Computed values

WNb2Mo3Co7 (space group No. 160), +1.5% biaxial strain in the (11-20) plane by DFT (PBEsol) → magnetic moment per atom 0.14 μB/atom
rhombohedral Sb (space group No. 166), +2% biaxial strain in the (0001) plane by SevenNet-0 (machine-learned potential) → minimum optical phonon frequency ω_min at the Γ point (imaginary modes negative) 88.10 1/cm
RbLuSe2 (space group No. 166) by DFT (PBE) → lattice parameter along the a axis 4.165 Å, length of lattice vector c 23.93 Å, crystallographic density D_x 5.797 g/cm³, mean nearest-neighbour (NN) spacing 2.997 Å, shortest bond length from Lu to its first coordination sphere 2.850 Å, largest Lu–ligand distance in the first coordination shell 2.850 Å [lab value: a = 4.129, c = 23.614 Å (153 K, X-ray diffraction)]
ordered Cd2Sn0.5Si0.5O4 (space group No. 12) by HSE06@PBE → theoretical lowest direct bandgap 1.810 eV